DFT results

- orthorhombic AgCrTiS<sub>4</sub> (I2<sub>1</sub>2<sub>1</sub>2<sub>1</sub>, No. 24): r2SCAN shifted to the HSE06 gap static index of refraction (electronic only) 3.50, clamped-ion dielectric permittivity ε(∞) 12.2, RI at 589 nm 3.24, optical anisotropy Δn in the long-wavelength limit 0.146, birefringence at 589 nm 0.235, energy at which direct absorption first reaches 1 per micrometre 0.82 eV
- rhombohedral Rb<sub>3</sub>Sc<sub>3</sub>TiS<sub>8</sub> (R-3m, No. 166): r2SCAN+rVV10 shifted to the HSE06 gap static index of refraction (electronic only) 2.40, clamped-ion dielectric permittivity ε(∞) 5.74, RI at 589 nm 2.85, optical anisotropy Δn in the long-wavelength limit 0.238, birefringence at 589 nm 0.637, energy at which direct absorption first reaches 1 per micrometre 2.07 eV
- orthorhombic Rb<sub>3</sub>FeBr<sub>5</sub> (Ibam, No. 72): r2SCAN+U+rVV10 shifted to the HSE06 gap static index of refraction (electronic only) 1.72, clamped-ion dielectric permittivity ε(∞) 2.95, RI at 589 nm 1.75, optical anisotropy Δn in the long-wavelength limit 0.015, birefringence at 589 nm 0.019, constringence 31
- IrSbS (P21/c): r2SCAN shifted to the HSE06 gap static index of refraction (electronic only) 3.62, clamped-ion dielectric permittivity ε(∞) 13.1, RI at 589 nm 4.35, optical anisotropy Δn in the long-wavelength limit 0.103, birefringence at 589 nm 0.260, energy at which direct absorption first reaches 1 per micrometre 2.04 eV
- monoclinic Li<sub>4</sub>GaCr<sub>3</sub>O<sub>8</sub> (P2/m, No. 10): r2SCAN+U shifted to the HSE06 gap static index of refraction (electronic only) 1.96, clamped-ion dielectric permittivity ε(∞) 3.85, RI at 589 nm 2.00, optical anisotropy Δn in the long-wavelength limit 0.121, birefringence at 589 nm 0.132, constringence 40
- tetragonal TlBiOSe (P4/nmm, No. 129): r2SCAN shifted to the HSE06 gap + SOC static index of refraction (electronic only) 3.65, clamped-ion dielectric permittivity ε(∞) 13.3, RI at 589 nm 5.01, optical anisotropy Δn in the long-wavelength limit 0.382, birefringence at 589 nm 1.222, energy at which direct absorption first reaches 1 per micrometre 0.99 eV
- tetragonal calcium nitride fluoride (Ca<sub>2</sub>NF) (I4<sub>1</sub>/amd, No. 141): r2SCAN shifted to the HSE06 gap static index of refraction (electronic only) 2.02, clamped-ion dielectric permittivity ε(∞) 4.08, RI at 589 nm 2.12, optical anisotropy Δn in the long-wavelength limit 0.096, birefringence at 589 nm 0.125, constringence 13
- Ba2TmO3F (P4/nmm): r2SCAN shifted to the HSE06 gap static index of refraction (electronic only) 1.83, clamped-ion dielectric permittivity ε(∞) 3.36, RI at 589 nm 1.86, optical anisotropy Δn in the long-wavelength limit 0.020, birefringence at 589 nm 0.020, constringence 43
- AgB3O5 (Pna21): r2SCAN shifted to the HSE06 gap static index of refraction (electronic only) 1.76, clamped-ion dielectric permittivity ε(∞) 3.11, RI at 589 nm 1.79, optical anisotropy Δn in the long-wavelength limit 0.046, birefringence at 589 nm 0.046, constringence 48
- AsI3 (R-3): r2SCAN shifted to the HSE06 gap + SOC static index of refraction (electronic only) 2.82, clamped-ion dielectric permittivity ε(∞) 7.93, RI at 589 nm 3.31, optical anisotropy Δn in the long-wavelength limit 0.150, birefringence at 589 nm 0.265, energy at which direct absorption first reaches 1 per micrometre 2.65 eV; vs expt.: refractive index = 2.23 (D0_5 type, single crystal, along c), electronic permittivity = 3.9 (along c)
- trigonal CsAgAl<sub>2</sub>Cl<sub>8</sub> (P-3, No. 147): r2SCAN+rVV10 shifted to the HSE06 gap static index of refraction (electronic only) 1.69, clamped-ion dielectric permittivity ε(∞) 2.86, RI at 589 nm 1.71, optical anisotropy Δn in the long-wavelength limit 0.004, birefringence at 589 nm 0.004, constringence 50
- rhombohedral Sr<sub>2</sub>CaV<sub>2</sub>O<sub>8</sub> (R-3m, No. 166): r2SCAN shifted to the HSE06 gap static index of refraction (electronic only) 1.96, clamped-ion dielectric permittivity ε(∞) 3.83, RI at 589 nm 2.00, optical anisotropy Δn in the long-wavelength limit 0.032, birefringence at 589 nm 0.033, constringence 32
- Ca5Nb4O15 (P-3m1): r2SCAN shifted to the HSE06 gap static index of refraction (electronic only) 2.11, clamped-ion dielectric permittivity ε(∞) 4.47, RI at 589 nm 2.17, optical anisotropy Δn in the long-wavelength limit 0.083, birefringence at 589 nm 0.091, constringence 26
- Sr4N2HBr (R-3m): r2SCAN shifted to the HSE06 gap static index of refraction (electronic only) 2.15, clamped-ion dielectric permittivity ε(∞) 4.60, RI at 589 nm 2.29, optical anisotropy Δn in the long-wavelength limit 0.044, birefringence at 589 nm 0.066, constringence 9.1
- triclinic YZr<sub>5</sub>O<sub>12</sub> (P1, No. 1): r2SCAN shifted to the HSE06 gap static index of refraction (electronic only) 2.20, clamped-ion dielectric permittivity ε(∞) 4.83, RI at 589 nm 2.40, optical anisotropy Δn in the long-wavelength limit 0.180, birefringence at 589 nm 0.472, energy at which direct absorption first reaches 1 per micrometre 2.25 eV
- monoclinic Rb<sub>3</sub>InS<sub>3</sub> (C2/m, No. 12): r2SCAN+rVV10 shifted to the HSE06 gap static index of refraction (electronic only) 1.90, clamped-ion dielectric permittivity ε(∞) 3.61, RI at 589 nm 1.97, optical anisotropy Δn in the long-wavelength limit 0.071, birefringence at 589 nm 0.085, constringence 17
- rhombohedral CmAlH<sub>6</sub> (R-3m, No. 166): r2SCAN shifted to the HSE06 gap static index of refraction (electronic only) 2.46, clamped-ion dielectric permittivity ε(∞) 6.06, RI at 589 nm 2.63, optical anisotropy Δn in the long-wavelength limit 0.013, birefringence at 589 nm 0.036, constringence 11
- Bi4Se3S3 (Pmc21): r2SCAN shifted to the HSE06 gap + SOC static index of refraction (electronic only) 3.93, clamped-ion dielectric permittivity ε(∞) 15.4, RI at 589 nm 5.07, optical anisotropy Δn in the long-wavelength limit 0.432, birefringence at 589 nm 0.632, energy at which direct absorption first reaches 1 per micrometre 1.27 eV
- orthorhombic TlCuHfSeS<sub>2</sub> (Cmcm, No. 63): r2SCAN shifted to the HSE06 gap static index of refraction (electronic only) 2.91, clamped-ion dielectric permittivity ε(∞) 8.46, RI at 589 nm 3.31, optical anisotropy Δn in the long-wavelength limit 0.243, birefringence at 589 nm 0.417, energy at which direct absorption first reaches 1 per micrometre 1.57 eV
- lithium barium cerium selenide (Li₂Ba₂CeSe₅) (C2/m): r2SCAN+rVV10 shifted to the HSE06 gap static index of refraction (electronic only) 2.41, clamped-ion dielectric permittivity ε(∞) 5.83, RI at 589 nm 2.81, optical anisotropy Δn in the long-wavelength limit 0.203, birefringence at 589 nm 0.355, energy at which direct absorption first reaches 1 per micrometre 2.11 eV
- cubic Cs<sub>2</sub>NaGdAt<sub>6</sub> (Fm-3m, No. 225): r2SCAN+rVV10 shifted to the HSE06 gap static index of refraction (electronic only) 1.95, clamped-ion dielectric permittivity ε(∞) 3.79, RI at 589 nm 2.01, constringence 19, energy at which direct absorption first reaches 1 per micrometre 3.53 eV, computed E<sub>onset</sub> − E<sub>g</sub> 0.08 eV
- tetragonal Ba<sub>8</sub>P<sub>5</sub>H (I-4, No. 82): r2SCAN+rVV10 shifted to the HSE06 gap static index of refraction (electronic only) 2.79, clamped-ion dielectric permittivity ε(∞) 7.79, RI at 589 nm 3.71, optical anisotropy Δn in the long-wavelength limit 0.120, birefringence at 589 nm 0.441, energy at which direct absorption first reaches 1 per micrometre 1.95 eV
- orthorhombic Ca<sub>3</sub>ZnO<sub>4</sub> (Pmn2<sub>1</sub>, No. 31): r2SCAN shifted to the HSE06 gap static index of refraction (electronic only) 1.79, clamped-ion dielectric permittivity ε(∞) 3.22, RI at 589 nm 1.83, optical anisotropy Δn in the long-wavelength limit 0.023, birefringence at 589 nm 0.024, constringence 33
- InAtBr2 (C2/m): r2SCAN shifted to the HSE06 gap + SOC static index of refraction (electronic only) 2.25, clamped-ion dielectric permittivity ε(∞) 5.08, RI at 589 nm 2.59, optical anisotropy Δn in the long-wavelength limit 0.247, birefringence at 589 nm 0.598, energy at which direct absorption first reaches 1 per micrometre 2.06 eV